Nb₂Pd (#140) | optPBE-vdW (remark: without LO-TO splitting) | top zone-centre optical mode: 292 cm-1
rock salt strontium oxide (#225) | HISS+SOC | V/N: 17 Å^3/atom; vs measured: volume = 17.19 Å³/atom (298 K, diffraction)
CuCd₂InSe₄ (#8), biaxially strained by -1% in the (010) plane | PBEsol | total energy per atom referenced to zero strain: 1.324 meV/atom | average of the two in-plane principal stresses (tension taken as positive): -0.801 GPa
Ba₂CaMgC₄O₁₂ (#6) | RS-DDH | theoretical minimum direct energy gap: 8.517 eV
V₅Pt (#65) | PBEsol (remark: without LO-TO splitting) | top zone-centre optical mode: 325 cm-1
Nb2AuB2 (Cmmm) | r2SCAN | density ρ: 10.56 g cm⁻³ | mean nearest-neighbour distance: 2.193 Å | unit cell dimension a: 3.052 Å | lattice parameter b: 12.73 Å | length of lattice vector c: 3.272 Å | mean bond length between the Nb site and its 6 nearest neighbours: 2.400 Å
Rh₂Bi₂SeS (#4) | AM05 (remark: doubtful: it includes the strain energy of another functional's geometry) | excess enthalpy over a mechanical mixture of P213 RhBiSe and P213 RhBiS: 8.998 meV/atom
Pb3SSe2 (C2/m) | HSE06 | V/N: 28 Å^3/atom
LiBaScP2 (I-4m2) | TASK | theoretical minimum direct energy gap: 1.822 eV
TaMo₅ (#123) | BLYP | density of states N(E) averaged over approximately EF ± 0.2 eV: 0.611 states/eV per atom
silica (#182), +2.4% [0001] uniaxial strain | B1WC | V/N: 16 Å^3/atom; vs measured: unstrained SiO2 (P3221): volume = 12.55 Å³/atom (diffraction)
Cu₃Te₂ (#99), in the Ag₃Te₂ lattice | HSE06 (remark: doubtful: a control may not isolate what it is meant to, or may not be quite as described) | density of states N(E) averaged over approximately EF ± 0.2 eV: 0.407 states/eV per atom
Ag₂HgGeTe₄ (#121), biaxially strained by +1% in the (100) plane | r2SCAN | V/N: 32 Å^3/atom
SrCa₂Te₂Se (#12) | r2SCAN (remark: doubtful) | electron effective mass m*: 0.37 m₀
K₂Ti₂F₄Br₃Cl (#107) | PBEsol | bulk modulus B0: 48 GPa
Y₆WO₁₂ (#148), +2.4% [0001] uniaxial strain | PET-MAD-S 1.6 (machine-learned potential) (remark: without LO-TO splitting) | top zone-centre optical mode: 774 cm-1
MgCd₂Hg₂Te₅ (#160), under biaxial strain of +2% in the (0001) plane, other dimensions fixed | r2SCAN | mean nearest-neighbour distance: 2.862 Å | shortest bond length from Te to its first coordination sphere: 2.832 Å | longest Te bond length in the first coordination shell: 2.885 Å
Pb₂GeSn (#156) | r2SCAN | density ρ: 7.136 g cm⁻³ | mean nearest-neighbour distance: 2.790 Å | unit cell dimension a: 4.614 Å | length of lattice vector c: 15.29 Å | mean bond length between the Pb site and its 4 nearest neighbours: 2.855 Å
Ga5PAsSb3 (R3m), +1.5% uniaxial strain along [11-20], other dimensions held | PBEsol | theoretical band gap: 0.0 eV
In4AsP3 (Pm-3m), -2% uniaxial strain along [110] | LDA (VWN) | density of states N(E) averaged over approximately EF ± 0.2 eV: 0.569 states/eV per atom
Nd2PSb (P4/mmm) | MACE-MPA-0 (machine-learned potential) (remark: not the ground state) | V/N: 29 Å^3/atom
Na4OBrI (I4mm) | PBEsol | bulk modulus B0: 24 GPa
Mn₂IrSn (#216) | HSE06 (remark: not the ground state; without LO-TO splitting) | top zone-centre optical mode: 228 cm-1
YAlO₂S (#99) | LMBJ | electron effective mass m*: 0.56 m₀